Task: estimate the GFN1-xTB (tight binding) result for monoclinic ordered Ge0.75Si0.25 (C2/m) (-3% biaxial strain in the (001) plane, other dimensions held).
Answer: lowest optical phonon at the zone centre (negative if imaginary) 38.73 cm⁻¹

Q: What does r²SCAN give for monoclinic zirconium vanadium carbide ZrVC2 (C2/m) (-1.6% uniaxial strain along [100])?
A: The density of states within about 0.2 eV of the Fermi level is 0.423 states/eV per atom, the energy relative to the unstrained cell is 3.409 meV/atom and the uniaxial stress, positive in tension is -6.186 GPa.

Task: estimate the PBEsol result for orthorhombic ordered AlP0.8As0.2 (Imm2) (-1% uniaxial strain along [100]) (remark: doubtful).
Answer: mean electronic relative permittivity 8.568 and long-wavelength refractive index (mean over directions) 2.927

Q: What does PBEsol give for trigonal intermetallic Co2PdPtNi2 (P3m1) (-0.8% uniaxial strain along [0001])?
A: The density of states within about 0.2 eV of the Fermi level is 1.182 states/eV per atom, the spin polarisation near the Fermi level is -71.14 %, the largest spin moment on one atom is 1.859 μB, the energy relative to the unstrained cell is 0.844 meV/atom and the uniaxial stress, positive in tension is -2.705 GPa.

Task: estimate the PBE result for tetragonal intermetallic VAu4 (I4/m) (+1.2% biaxial strain in the (110) plane).
Answer: density of states within about 0.2 eV of the Fermi level 0.902 states/eV per atom, spin polarisation near the Fermi level 64.63 %, largest spin moment on one atom 1.915 μB, energy relative to the unstrained cell 2.264 meV/atom and mean in-plane stress, positive in tension 1.804 GPa
Experimentally, unstrained VAu4 (I4/m) has an ordered moment of 1 μB (for V, pulsed-field magnetization).

Q: What does GFN1-xTB (tight binding) give for WS3 (P6/mmm)?
A: The density of states within about 0.4 eV of the Fermi level is 0.305 states/eV per atom.

Task: estimate the revPBE result for orthorhombic yttrium iron cobalt boride Y2FeCo3B4 (C222) (+3.6% uniaxial strain along [001], other dimensions held).
Answer: density of states within about 0.2 eV of the Fermi level 0.393 states/eV per atom

Q: What does PBEsol give for cubic barium zirconium tin oxide Ba2ZrSnO6 (Fm-3m) (remark: doubtful)?
A: The hole mass (harmonic mean over directions) is 1.186 m_e.

Task: estimate the PBE result for monoclinic ordered Ba2ZnAs0.5P0.5Bi (Cm) (+1.5% biaxial strain in the (001) plane).
Answer: volume 34.9 Å³/atom

Q: What does HSE06@PBE give for orthorhombic Cs2SnBr2I4 (Imm2) (-0.8% uniaxial strain along [001])?
A: The computed smallest direct gap is 1.251 eV.
When Cs2SnBr2I4 (alloy, Fm-3m) is measured, the band gap is 1.4 eV (film, from diffuse reflectance spectra).

Task: estimate the PBEsol result for Al2TaNbO8 (Cm).
Answer: bulk modulus 190 GPa

Q: What does PBE give for 2H-ZnSe (-0.5% uniaxial strain along [0001])?
A: The energy relative to the unstrained cell is 0.250 meV/atom and the uniaxial stress, positive in tension is -0.499 GPa.

Task: estimate the MACE-MPA-0 (machine-learned potential) result for rhombohedral scandium gallium nitride Sc5Ga2N7 (R-3m) (remark: without LO-TO splitting).
Answer: top optical phonon 626 cm-1

Q: What does LDA give for tetragonal indium lithium oxide InLiO (P4/mmm)?
A: The energy of formation is -1.36 eV/atom.

Q: What does AM05 give for ordered inverse spinel Mg2TiO4 (-1.5% biaxial strain in the (001) plane)?
A: The mean electron mass is 4.31 m_e.

Q: What does rigid-ion Morse (force field) give for monoclinic ordered Ge0.5Si0.5O2 (Cc) (+1.6% biaxial strain in the (001) plane) (remark: doubtful)?
A: The mean in-plane stress, positive in tension is 1.754 GPa.

Task: estimate the PBEsol result for rhombohedral HfSiGe2 (R3m).
Answer: volume 24.3 Å³/atom

Task: estimate the GW (G₀W₀@PBE) result for wurtzite GaP.
Answer: computed smallest direct gap 2.142 eV
Measurements on GaP (P63mc) find a band gap of 2.19 eV (nanostructure, film, 10 K, photoluminescence excitation).

Q: What does PBEsol give for zinc-blende InAs (F-43m)?
A: The volume is 28.3 Å³/atom.
As measured, InAs (F-43m) has a volume of 27.79 Å³/atom (diffraction).

Task: estimate the PBE result for zinc-blende Si0.5Ge0.5 (F-43m).
Answer: shear modulus (Hill average) 55.30 GPa, Young's modulus (Hill average) 133.0 GPa, elastic constant C11 130.3 GPa, elastic constant C12 46.78 GPa and elastic constant C44 66.71 GPa

Task: estimate the r²SCAN result for hexagonal rubidium silver telluride Rb5AgTe3 (P-62m) (remark: doubtful).
Answer: hole mass (harmonic mean over directions) 2.880 m_e

Q: What does PBE give for TaMo3As4 (P-6m2) (-1% uniaxial strain along [0001])?
A: The lattice constant a is 6.777 Å, the lattice constant c is 3.349 Å, the density is 9.582 g/cm³, the mean distance to the nearest neighbour is 2.570 Å, the shortest distance from Ta to its first shell of neighbours is 2.601 Å and the longest distance from Ta to its first shell of neighbours is 2.601 Å.

Q: What does LDA give for Janus SnSSe (remark: without LO-TO splitting)?
A: The top optical phonon is 310 cm-1.

Task: estimate the LDA result for SnGeSe2 (Pmn21) (remark: doubtful: it includes the strain energy of another functional's geometry).
Answer: energy of formation -0.30 eV/atom

Q: What does rSCAN give for orthorhombic intermetallic BaSn (Cmcm) (remark: doubtful: it includes the strain energy of another functional's geometry)?
A: The energy of formation is -0.80 eV/atom.

Q: What does PBE give for L12 TiZn3 (Pm-3m)?
A: The volume is 15.0 Å³/atom.
Measurements on it find a volume of 15.20 Å³/atom (diffraction).

Q: What does r2SCAN+D3(BJ) give for tetragonal indium gallium phosphide InGa2P3 (I-4m2) (-3.6% uniaxial strain along [100])?
A: The hole mass (harmonic mean over directions) is 0.231 m_e, the energy relative to the unstrained cell is 11.92 meV/atom and the uniaxial stress, positive in tension is -4.972 GPa.

Q: What does LDA give for IrNiSi4 (P4/mmm)?
A: The density of states within about 0.2 eV of the Fermi level is 0.177 states/eV per atom.

Task: estimate the MACE-MPA-0 (machine-learned potential) result for orthorhombic KInOSe (Pmm2) (+2.4% uniaxial strain along [100]).
Answer: energy relative to the unstrained cell 2.758 meV/atom and uniaxial stress, positive in tension 1.414 GPa

Q: What does PBEsol give for trigonal SnSi5C6 (P3m1) (-3.6% biaxial strain in the (10-10) plane, other dimensions held)?
A: The energy relative to the unstrained cell is 51.82 meV/atom and the mean in-plane stress, positive in tension is -21.90 GPa.

Task: estimate the PBEsol result for cubic zinc titanium oxide ZnTiO3 (Pm-3m) (at 8 GPa) (remark: doubtful).
Answer: density of states within about 0.2 eV of the Fermi level 0.081 states/eV per atom

Q: What does PBEsol give for Ga3NO3 (P63/m) (remark: doubtful: the gap is so narrow that the bands may be crossed or inverted)?
A: The computed band gap is 0.05 eV.